Simulation summary

Task: estimate the r2SCAN meta-GGA result for Ir<sub>2</sub>TiZn (Fm-3m, no. 225).
Answer: density 14.70 g/cc, signed distance to the hull of all other phases (positive above) -113 meV atom⁻¹, atomization energy per atom 5.88 eV atom⁻¹ and electronic density of states at the Fermi level N(E<sub>F</sub>) 0.08 per eV per atom

Q: What does r2SCAN meta-GGA give for Cu2ZnGeO4 (Pc)?
A: The net magnetic moment μ is 0.00 μB/atom.

In the lab, ErPO4 (I41/amd) shows a volume of 11.73 Å³/atom (diffraction).
Task: estimate the PBEsol, at 300 K with vibrations result for erbium orthophosphate (Cmcm, no. 63).
Answer: mean atomic volume at T = 300 K from the PBEsol functional with lattice vibrations 11.79 Å³/atom

Q: What does r2SCAN meta-GGA give for NaOSbSr<sub>2</sub> (Pmma, no. 51)?
A: The formation energy from the elements is -1.78 eV atom⁻¹.

Task: estimate the r2SCAN+D4 result for AgBr<sub>2</sub>Hg<sub>2</sub>P (I-42d, no. 122).
Answer: net magnetic moment μ 0.00 μB/atom

Q: What does r2SCAN's bands fitted to HSE06's (with spin-orbit coupling) give for H<sub>4</sub>Na<sub>2</sub>Pt (I4/mmm, no. 139) (temperature: 600, bands: hse06, doping: 21)?
A: The band gap (+) or band overlap (−) of the band structure used, in HSE06 with SOC is 2.94 eV.

Task: estimate the DFT (PBEsol) result for D023 Ag<sub>3</sub>Mg.
Answer: electrical resistivity at 300 K 3.5 micro-ohm cm

Q: What does r2SCAN meta-GGA give for OsP<sub>3</sub> (Pnma, no. 62)?
A: The net magnetic moment μ is 0.00 μB/atom.

Q: What does r2SCAN meta-GGA give for β-silicon nitride?
A: The strongest IR peak position (770–1250 cm⁻¹) is 894 1/cm, the fraction of the full-spectrum IR intensity in the strongest line between 770 and 1250 cm⁻¹ is 53 %, the IR intensity of the strongest mode between 770 and 1250 cm⁻¹ is 4867 km/mol per formula unit and the volume-normalised total infrared band strength in the range 770–1250 cm⁻¹ is 109.83 km/mol per Å³.

Measurements on Bi2Ti4O11 (C2/c) find a volume of 12.19 Å³/atom (diffraction).
Task: estimate the r2SCAN meta-GGA result for α-bismuth tetratitanate.
Answer: mean atomic volume 12.3 Å³/atom

Task: estimate the PBEsol with the coupling to phonons result for GaNi (P6/mmm, no. 191).
Answer: linear specific heat coefficient 2.13 mJ/(mol K²)

Task: estimate the G0W0 with spin-orbit coupling result for BiF<sub>6</sub>NaSr (Imm2, no. 44).
Answer: calculated electronic band gap 7.35 eV

Q: What does r2SCAN+rVV10 give for B<sub>2</sub>Bi<sub>2</sub>O<sub>8</sub>Zr (R-3m, no. 166)?
A: The density is 7.97 g/cc, the signed distance to the hull of all other phases (positive above) is 195 meV atom⁻¹ and the atomization energy per atom is 5.83 eV atom⁻¹.

Experiment gives NaBC4O8 (Cmcm) a volume of 11.74 Å³/atom (295 K, diffraction).
Task: estimate the r2SCAN meta-GGA result for NaBOB (P4/nbm, no. 125).
Answer: mean atomic volume 11.4 Å³/atom

Task: estimate the r2SCAN meta-GGA result for ClNb<sub>2</sub>S<sub>4</sub>Sb<sub>3</sub> (P-6m2, no. 187).
Answer: planar-surface α<sub>s</sub> 42 %, Q<sub>LSP</sub> (−ε′/ε″) at 633 nm 0.14, R(633 nm) 53 % and visible light transmittance of a film 10 nm thick 32 %

Q: What does r2SCAN meta-GGA give for Na2Ti(BO3)2 (R-3)?
A: The hole effective mass in the heaviest direction is 16.53 m0, the energy separation to the next band at the valence band maximum is 0.28 eV, the minimum energy separation to the next conduction band for states near the CBM is 0.22 eV and the smallest energy separation to the next band among states near the valence band maximum is 0.00 eV.